rock-salt rubidium iodide in Fm-3m, cubic by RPBE → volume 57.9 Å³ per atom; vs measured: volume = 49.21 Å³/atom (diffraction)
MgZnSe2 in R-3m, rhombohedral, under uniaxial strain of +2% in the [0001] direction, other dimensions fixed by HSE06@PBE → theoretical smallest direct gap 1.410 eV
Al4PAs2Sb in Pmm2, orthorhombic by MACE-MPA-0 (machine-learned potential) → elastic Debye temperature 358.0 K
zirconium monocarbide (ZrC) in P63/mmc, hexagonal, initial structure: NiAs type by PBE → density 6.212 g/cm³, mean distance to the nearest neighbour 2.402 Å, lattice constant a 3.302 Å, lattice constant c 5.846 Å, shortest distance from Zr to another atom 2.402 Å; vs measured: ZrC (Fm-3m): density = 6.5 g/cm³